[the Bethe-Salpeter equation (on r²SCAN's bands)] alpha-PdCl2 (Pnnm): binding energy of the lowest singlet exciton by the Bethe-Salpeter equation = 1.278 eV, height of the lowest singlet exciton above the lowest triplet = 602.0 meV
[PBEsol, quasi-harmonic to first order] DyN2Th (R-3m, rhombohedral): mean linear thermal expansion from 300 to 1000 K by PBEsol = 7.9 10⁻⁶/K, mean linear thermal expansion at 300 K by PBEsol = 7.1 10⁻⁶/K, mean Grüneisen parameter at 300 K by PBEsol = 1.59, thermal pressure coefficient at 300 K by PBEsol = 3.72 MPa/K
[DFT-r2SCAN] KHgScTe3 (Cmcm): volume = 32.9 Å³/atom
[DFT-HSE06] Li2O5Zn4 (I-4, tetragonal): volume = 10.9 Å³/atom
[DFT (LDA)] 1T-TiTe2 (P-3m1): density = 6.82 g/cm³, states at Fermi level = 0.50 per eV per atom [measured: density 6.34 g/cm³ (hexagonal)]
[phonons alone in PBEsol, with the spins held in order, at 300 K] Be2Fe2LuMn (Cmmm, orthorhombic): phonon-limited resistivity at 300 K = 36.91 μΩ cm, phonon-limited mean free path of electrons at 300 K = 3.4 nm
[DFT-r2SCAN] Sr2Pd (R-3m): density = 3.97 g/cm³, cohesive energy = 2.98 eV/atom, states at Fermi level = 0.352 per eV per atom
[PBE with independent particles and HSE06's gap, at 589 nm] Br6Ca2Hg (P-31m, trigonal), gap: HSE06, wavelength: 589, thickness: 500: refractive index at 589 nm = 2.11, birefringence at 589 nm = 0.018
[DFT-r2SCAN] BeO6P2 (P43212, tetragonal): formation energy = -2.48 eV/atom
[r²SCAN+rVV10] Be2CaCl6 (Cm, monoclinic): formation energy = -1.94 eV/atom
[r²SCAN+rVV10] O4SeTe (P21, monoclinic): lowest optical vibration at Γ = 40 cm⁻¹, highest vibration at Γ, with the longitudinal shift = 937 cm⁻¹, least principal static permittivity = 20.92
[optB86b-vdW] ordered Mg0.5Cd0.5Cl2 (R-3m, rhombohedral): density = 3.26 g/cm³, energy above competing phases = 9 meV/atom
[r²SCAN+D4] AuCl6Y (C2, monoclinic): magnetic moment = 0.00 μB/atom
[an optimally tuned hybrid (PBE-based)] CaNa2O4Zr (P1, triclinic): tuned share of exact exchange at short range = 27.4 %, spread of the Wannier function that it's tuned on = 1.10 Å²
[r²SCAN+rVV10] ZrOF2·2H2O (Pnnm) (remark: without LO-TO splitting): highest zone-center phonon = 3397 cm-1
[r²SCAN+rVV10] AsBCd2F4 (P212121, orthorhombic): magnetic moment = 0.00 μB/atom
[r²SCAN+rVV10] In2Te3 (R-3c, rhombohedral): volume = 32.2 Å³/atom [measured: In2Te3 (F-43m): volume 35.18 Å³/atom (diffraction)]
[linear response in PBEsol] YBeSi (P63/mmc): electron-phonon coupling λ = 0.29
[DFT-HSE06] BrKO3 (R3m, rhombohedral): electronic permittivity = 2.48, lowest optical vibration at Γ = 78 cm⁻¹, highest vibration at Γ, with the longitudinal shift = 882 cm⁻¹
[anisotropic Eliashberg theory in PBEsol] BBeTi (P63/mmc, hexagonal): superconducting temperature by anisotropic Eliashberg theory = 0.0 K
[r²SCAN with independent particles and HSE06's gap, at long wavelengths] F5O2RbTi2 (Pmm2, orthorhombic): long-wave birefringence by independent particles = 0.355, long-wave refractive index by independent particles = 1.67
[DFT-r2SCAN] H6K3Pt (Fm-3m, cubic): volume = 15.7 Å³/atom
[r²SCAN+rVV10] BGe2O7Si (P1, triclinic): magnetic moment = 0.00 μB/atom
[DFT-r2SCAN] KBa2H2I3 (I4mm): density = 4.15 g/cm³, energy above competing phases = 30 meV/atom, cohesive energy = 3.15 eV/atom